Within r2SCAN+rVV10, orthorhombic LiTlZnO3 in C222_1, no. 20 is found to have a shear modulus μ of 21 GPa and an E-modulus of 59 GPa.

Within HSE06, GaPO4 in I-4 is found to have an electron complexity factor (HSE06) of 1, a HSE06 electron effective mass along the lightest direction of 0.53 m_e, a HSE06 electron effective mass along the heaviest direction of 0.57 m_e, an assured electron complexity factor (HSE06) of 1, an assured conduction-band density of states effective mass at the HSE06 level of 0.55 m_e and a HSE06 minimum same-k energy spacing from the lowest conduction band to the next near the conduction band minimum (up to 5 eV) of 3.74 eV.

orthorhombic CoNi9 in Cmcm, no. 63 was studied in r2SCAN, where its cell volume per atom equals 10.6 Å^3/atom.

Within r2SCAN+rVV10, Tl2ThTe3 in P63/mcm is found to have a theoretical direct band gap of 1.94 eV.

The (120) surface of YRhGeO5 in Pbam was studied in r2SCAN, where its E_surf equals 1.61 J m-2.

Within the study of doping limits (r2SCAN, against HSE06's band edges), orthorhombic ordered In0.25Ga0.75N in Pmc2_1, no. 26 is found to have a Fermi-level limit for hole doping, measured upward from the top of the valence band of 0.12 eV, an EC − EF at the n-type doping limit of -1.41 eV and a higher of the two doping limits, each measured into the gap from its band edge of 0.12 eV.

Within PBEsol, B20 CoSi in P213 is found to have a cell volume per atom of 10.5 Å^3/atom.

MgIn2Se4 in I-4 was studied in HSE06, where its theoretical band gap equals 2.33 eV.

Within r2SCAN, ScIn2TaO6 in P312 is found to have a formation enthalpy of -2.64 eV per atom.

Ba6Mg19Al5 in F-43m was studied in r2SCAN, where its cell volume per atom equals 28.5 Å^3/atom.

Within r2SCAN, orthorhombic ZnBeO2 in Pna2_1, no. 33 is found to have a shear modulus μ of 88 GPa and an E-modulus of 228 GPa.

Within r2SCAN+U+rVV10, Cu3Mg(OH)6Cl2 in P-3m1 is found to have a bulk modulus of 51 GPa.

orthorhombic Ba6Cu4Sc3InO10S4 in Amm2, no. 38 was studied in HSE06, where its theoretical E_gap with SO coupling equals 2.96 eV. Measurements on Ba3Sc1.5In0.5O5Cu2S2 (alloy, I4/mmm) find a band gap of 2.8 eV (diffuse reflectance).

Within HSE06, orthorhombic SrPbO3 in Pnma is found to have a theoretical band gap of 1.38 eV. Experiment gives it a band gap of 1.76 eV (optical).

Within HSE06 with spin-orbit coupling where it matters, at 300 K, Sr2(AsO4)Cl in Cmce is found to have a HSE06 electron DOS mass of 0.44 m_e.

Within r2SCAN+rVV10, tetragonal YBi2Cu2O4 in I4/mmm, no. 139 is found to have a formation enthalpy of -1.43 eV per atom.

The (012) surface plane of orthorhombic ordered SnTe0.5Se0.5 in Pmc2_1, no. 26 was studied in r2SCAN+rVV10, where its E_surf equals 0.34 J m-2.

hexagonal Sr3Sc4Zn10 in P-6m2, no. 187 was studied in r2SCAN+rVV10, where its formation enthalpy equals -0.34 eV per atom.

TlCu2Te2 in I4/mmm was studied in r2SCAN+rVV10, where its shear modulus μ equals 16 GPa and its E-modulus equals 42 GPa.

Within HSE06, orthorhombic HfSn2O6 in Cmmm, no. 65 is found to have a theoretical direct band gap of 3.39 eV and a theoretical E_gap with SO coupling of 3.39 eV.

Within r2SCAN, the (011) surface plane of orthorhombic ordered CuCoTe2.5Se0.5 in Pmmn, no. 59 is found to have an E_surf of 0.32 J m-2.

P on S's site in MgCdBe2S4 in I-4 was studied in the study of a defect (r2SCAN, against HSE06's band edges), where its defect formation energy at mid-gap under the most favorable growth conditions equals 1.27 eV.

Li on Zn's site in ZnIBr in Pmmn was studied in the study of a defect (r2SCAN+rVV10, against HSE06's band edges, with one trapped carrier's self-interaction removed), where its formation energy of the dopant with the Fermi level at midgap equals 0.73 eV.

Within r2SCAN, orthorhombic Ca5Sn2As6 in Pbam, no. 55 (elements: metals) is found to have a formation energy of the most stable exchange antisite pair of 2.02 eV.

Within r2SCANh, trigonal TiSi15C16 in P3m1, no. 156 is found to have a net magnetic moment μ of 0.00 μ_B/atom.

Within r2SCAN, the (118) surface plane of tetragonal TmZrGa4 in I-4m2, no. 119 is found to have a work function Φ of 3.94 eV.

monoclinic NiTh2S4 in P2_1, no. 4 was studied in r2SCAN, where its calculated density equals 7.17 g/cm³, its E_compound − E_competing phases equals 93 meV atom⁻¹ and its E_coh equals 5.94 eV per atom.

Within PBEsol, at the ground state's structure, Ca2YB2N4Cl in P-3m1 is found to have an estimated EC − E_5d(Ce³⁺) of 0.35 eV.

Within r2SCAN, Ni3Pt2Te in P4/nmm is found to have a bulk modulus of 57 GPa.

Within r2SCAN+rVV10, triclinic Ta2SiTe4 in P-1, no. 2 is found to have an energy barrier for interlayer sliding of 2.10 meV Å⁻².

rhombohedral Hf8In4N5 in R-3m, no. 166 was studied in r2SCAN, where its shear modulus μ equals 89 GPa and its E-modulus equals 225 GPa.

The (0001) surface plane of trigonal aluminium(I) oxide in P-3m1, no. 164 was studied in r2SCAN (remark: on the first side of (0001), next to Al), where its H2 dissociation barrier starting from the gas-phase molecule at the r2SCAN level equals 0.95 eV, its transition-state energy ETS for dissociative adsorption of H2 (r²SCAN) equals 0.95 eV and its EFS(H2 dissociation, adjacent fragments, r²SCAN) equals 0.20 eV.